DFT results

BiTaN2S (space group P-6m2), Si substituting for Bi, 1 in 6 / DFT (LDA) / density of states within about 0.4 eV of the Fermi level: 0.123 states/eV per atom
Mg2Cd2Se3Te(11-20) (space group No. 156), film thickness 11.0 Å / DFT-PBE / mean distance to the nearest neighbour: 2.616 Å / distance between the film's outermost nuclei: 9.639 Å / shortest distance between two atoms: 2.500 Å
MgCd2Zn3O6(10-10) (space group No. 157), film thickness 15.3 Å / DFT-r2SCAN / surface energy: 0.93 J/m2
Cs4NaAgTa2S8 (space group F222) / r2SCAN+rVV10 / theoretical band gap: 2.71 eV
HfZrN2(001) (space group No. 59), film thickness 5.5 Å / DFT-PBE / surface energy: 1.91 J/m2
Hf3CN2 (space group P-3m1), Pb substituting for Hf (site 2 of 3), 16.7% Pb / DFT-r2SCAN / density of states within about 0.4 eV of the Fermi level: 0.177 states/eV per atom
Ag4Al3GaO8 (space group No. 166) / DFT-PBEsol / volume: 11.2 Å³/atom
Li4NH(001) (space group No. 88), film thickness 12.3 Å / HSE06@PBE / theoretical smallest direct gap: 2.123 eV
B2 AuMg(110), film thickness 4.6 Å / PBE+D3(BJ) / density of states within about 0.2 eV of the Fermi level: 0.556 states/eV per atom
trirutile-type MgTa2O6 / MACE-MPA-0 (machine-learned potential) / volume: 11.8 Å³/atom; vs experimental value: volume = 11.38 Å³/atom (diffraction)
ScTi3N4 (space group No. 65), carbon-for-nitrogen substitution (next to 1 Sc and 5 Ti), 6.25% C substitution / RPBE / density of states within about 0.4 eV of the Fermi level: 0.355 states/eV per atom
TiGeSi(110) (space group No. 22), film thickness 8.5 Å / DFT-PBE / mean distance to the nearest neighbour: 2.546 Å / distance between the film's outermost nuclei: 7.603 Å / shortest distance between two atoms: 2.498 Å
Pb4SnSe5(100) (space group No. 139), film thickness 4.4 Å / DFT-r2SCAN / ionization energy: 4.89 eV
TiSnS4 (space group No. 164), arsenic-for-sulfur substitution (next to 3 Ti), 1-in-16 doping, with -1.2% equibiaxial strain parallel to (0001) / PBE+D3(BJ) / lattice constant a: 3.488 Å / lattice constant c: 11.19 Å / mean distance from the doped site to its 3 nearest neighbours: 2.579 Å / change in volume per atom: -1.894 %
La2SbBi (space group No. 166) / PET-OMat-S (machine-learned potential) / bulk modulus: 48 GPa
2H beta-GaSe, two-dimensional crystal, 1L / r2SCAN+D3(BJ) / cleavage energy: 0.26 J/m2
Ba2TeS (space group P4/mmm) / WC / mean electron effective mass: 0.36 m_e
MoSi (space group P213), Ga substituting for Si, 12.5% Ga / r2SCAN+rVV10 (remark: doubtful: the average over energy may be far from the value at the Fermi level itself, and can even change the other way) / density of states within about 0.4 eV of the Fermi level: 0.590 states/eV per atom
InGa5N6 (space group No. 157) / PET-OMat-S (machine-learned potential) / formation energy: -0.41 eV/atom
Mg3Zn3Te5Se (space group No. 157) / AM05 / hole mass (harmonic mean over directions): 0.369 m_e / energy of mixing from MgZnTe2 and MgZnSe2 in the P3m1 structure: 20.67 meV/atom
SnGe3O8 (space group No. 71), neutral germanium vacancy defect (site 2 of 2), 36-atom cell, chemical potentials of the pure elements / DFT (LDA) (remark: doubtful: it includes the strain energy of another functional's geometry) / formation energy: 11.65 eV
SrLa, (11-20) slab, ~12 Å thick, outermost Sr replaced by Na / DFT-PBEsol / work function: 2.89 eV
PbFCl-type SrFCl, selenium-for-chlorine substitution, 1 of 8 replaced / HSE06@PBE / theoretical widest gap near the Fermi level: 4.144 eV / theoretical gap between filled and empty levels: 1.547 eV / net spin moment of the cell: 1 μB / largest spin moment on one atom: 0.345 μB
GaBNAs (space group No. 31) / DFT-PBEsol / formation energy: -0.30 eV/atom